Simulation summary

r2SCAN+D4 predicts that triclinic CdAl2SeTe3 [P1, No. 1] has a theoretical band gap of 2.15 eV.
HSE12s predicts that Zn2Si [Fm-3m] (+2% biaxial strain in the (001) plane) has a theoretical band gap of 0.00 eV.
HSE06 predicts that orthorhombic La2RhPd [Amm2, No. 38] has a theoretical band gap of 0.00 eV.
LDA gives monoclinic ScAgSe2 [C2/m, No. 12] a theoretical band gap of 0.95 eV.
DD-RSH-CAM gives Ca3MgO4 [Cmmm] a theoretical band gap of 7.36 eV.
HSE06 predicts that hexagonal TaPdSi [P-62m, No. 189] (at the lattice parameters of ZrPdSi) has a theoretical band gap of 0.00 eV.
HISS gives tetragonal RuPd2NiGe2 [P-4m2, No. 115] (uniaxial strain ∥ [001]: +1.5%, transverse dimensions constant) a theoretical band gap of 0.00 eV.
vdW-DF2 predicts that hexagonal Rh [P6_3/mmc, No. 194] has a theoretical band gap of 0.00 eV. Measurements on Rh (Fm-3m) find a band gap of 0 eV (a metal, no gap).
HSE06 predicts that cubic CaPdCu4 [F-43m, No. 216] has a theoretical band gap of 0.00 eV.
M08-SO gives NbIrSi [F-43m] a theoretical band gap of 3.62 eV.
r2SCAN+rVV10+SOC gives monoclinic Mg2SnPbS2Se2 [Cm, No. 8] (uniaxial strain ∥ [001]: +2%, transverse dimensions constant) a theoretical band gap of 1.10 eV.
HISS predicts that monoclinic Cd3Zn2Se4Te [Cm, No. 8] (under 4 GPa pressure) has a theoretical band gap of 2.10 eV.
OFR2 gives orthorhombic MgO2 [Cmcm, No. 63] a theoretical band gap of 1.51 eV. Experiment gives MgO2 (Pa-3) an optical gap of 4.41 eV (nanostructure, UV-Vis absorption).
HSE06 gives K2ScSbTe3S [Pm] (-1.2% uniaxial strain along [001]) a theoretical band gap of 1.91 eV.
r2SCAN-L gives orthorhombic Sc2Ni5RhB4 [Cmmm, No. 65] a theoretical band gap of 0.00 eV.
HSEsol gives tetragonal SrCaGa [P4/nmm, No. 129] a theoretical band gap of 0.00 eV.
HSE06+D3(BJ) gives Hf2NbTe6 [P-31m] a theoretical band gap of 0.00 eV.
r2SCAN+rVV10 gives CdI2-type VI2 (+3% uniaxial strain parallel to [1-100]) a theoretical band gap of 1.92 eV.
HSE06 gives orthorhombic Cd2Hg2SeTe3 [Pmm2, No. 25] a theoretical band gap of 0.55 eV.
GGA-PBEsol gives ZrSc [Pmma] (3 + 3 superlattice) a theoretical band gap of 0.00 eV.
LDA gives In2BAs2Sb [Imm2] a theoretical band gap of 0.19 eV.
GW (G0W0 from r2SCAN) predicts that orthorhombic CuInAl2Ga2O8 [Imm2, No. 44] (remark: doubtful: a single step from semilocal orbitals may not be sound here) has a theoretical band gap of 0.97 eV.
HSE06 predicts that monoclinic RbAg2AuS2 [C2/m, No. 12] has a theoretical band gap of 2.75 eV.
GGA-PBEsol gives tetragonal MgAg2SnSe4 [P-42m, No. 111] (uniaxial strain ∥ [001]: +3%, transverse dimensions constant) a theoretical band gap of 0.00 eV.
mBJ gives monoclinic Mg4TaNbN6 [Cm, No. 8] (under 10 GPa pressure) a theoretical band gap of 2.43 eV.
evGW@r2SCAN gives LiYI4 [P2/m] a theoretical band gap of 4.79 eV.
LC-ωPBE predicts that ZnSe [R3m] (+2% biaxial strain in the (0001) plane) has a theoretical band gap of 6.96 eV. In experiments on unstrained ZnSe (F-43m), the band gap is 2.6 eV (0 K).
r²SCAN predicts that BeMgCd2Te4 [P-42m] has a theoretical band gap of 2.01 eV.
HSE06 gives trigonal Sn5C [P3m1, No. 156] a theoretical band gap of 0.00 eV.
rMS-RPBEl gives cubic Ca3PbF8 [Pm-3m, No. 221] a theoretical band gap of 5.49 eV.
HSEsol+SOC predicts that trigonal PdAgCu [P3m1, No. 156] has a theoretical band gap of 0.00 eV.
HSE12s predicts that orthorhombic MoIr [Cmmm, No. 65] (remark: doubtful: it relaxed to a cell whose proportions differ from the given one's by over 8%) has a theoretical band gap of 0.00 eV. As measured, MoIr (Pmma) has a band gap of 0 eV (a metal, no gap).